Calculated properties

cubic TiS2 (space group Fd-3m), at 8 GPa by PBE (remark: without LO-TO splitting) -> ω<sub>max</sub>(Γ) 409 cm⁻¹
FeNi (space group P4mm), started as P4mm by optB88-vdW -> magnetization M 1.56 μB per atom; vs expt.: Fe0.5Ni0.5 (alloy, Fm-3m): saturation moment per atom = 1.65 μB (magnetisation)
GaAsP<sub>2</sub>S<sub>6</sub> (space group P2<sub>1</sub>) by HSE06@PBE -> theoretical energy gap 1.54 eV
GdLaO<sub>2</sub>Se (space group P3m1), on the lattice of LaGdO2S by PBE -> highest spin magnetic moment among all atomic sites 6.768 μB
Al<sub>3</sub>Ga<sub>2</sub>In<sub>3</sub>N<sub>8</sub> (space group Pm) by AM05 (remark: doubtful: it includes the strain energy of another functional's geometry) -> enthalpy of formation -0.55 eV/atom
PtRu<sub>3</sub> (space group Pm-3m), on the lattice of Fe3Pt by PET-OMat-S (machine-learned potential) -> Hill shear modulus 243.4 GPa, isotropic Young's modulus in the Voigt–Reuss–Hill (VRH) scheme 616.8 GPa, second-order elastic constant C<sub>11</sub> 672.4 GPa, second-order elastic constant C<sub>12</sub> 326.0 GPa, second-order elastic constant C<sub>44</sub> 305.7 GPa, VRH Poisson's ratio 0.267
Ni<sub>3</sub>Co<sub>5</sub>SiGe<sub>3</sub> (space group P3m1) by LDA -> D(E) averaged from about 0.4 eV below to about 0.4 eV above E<sub>F</sub> 0.850 states/eV per atom, highest spin magnetic moment among all atomic sites 0.014 μB
SnPdNi<sub>2</sub> (space group F-43m) by WC -> enthalpy of formation -0.15 eV/atom
InAgSe<sub>2</sub> (space group R-3m) by PBEsol -> unit cell dimension a 3.939 angstrom, c 19.36 angstrom, density ρ 7.288 g cm⁻³, average nearest-neighbor distance 2.787 angstrom, minimum first-shell distance around In 2.792 angstrom, maximum distance from In to its first-shell neighbors 2.792 angstrom; vs expt.: a = 3.947, c = 19.884 Å (α-NaFeO2 type, 300 K, metastable high-pressure phase at 1 bar); InAgSe2 (chalcopyrite, I-42d): density = 5.81 g/cm³ (X-ray)
In2GaAlN4 (space group #82) by SevenNet-l3i5 (machine-learned potential) -> enthalpy of formation -0.43 eV/atom
Ta<sub>2</sub>O<sub>5</sub> (space group C2/m), started as C2 by SevenNet-l3i5 (machine-learned potential) -> mean atomic volume 18.6 Å3/atom; vs expt.: Ta2O5 (Pmmm): volume = 12.73 Å³/atom (diffraction)
Ru<sub>2</sub>LaKO<sub>6</sub> (space group I-42m), -0.75% biaxial strain in the (001) plane by PBEsol -> magnetization M 0.31 μB per atom
Lu3Mn3Ga2Si (space group P-6), spins ferromagnetic by PBEsol -> unit cell dimension a 6.672 angstrom, c 4.019 angstrom, density ρ 9.188 g cm⁻³, average nearest-neighbor distance 2.647 angstrom
MgPbSSe (space group P3m1) by PBE -> mean atomic volume 31.1 Å3/atom
Ga<sub>2</sub>InP<sub>2</sub>Sb (space group Imm2) by PET-OMat-S (machine-learned potential) -> elastic-constant Debye temperature T<sub>D</sub> 285.1 K
ZrHfY<sub>2</sub>O<sub>7</sub> (space group Cm) by r2SCAN -> theoretical minimum direct band gap 4.328 eV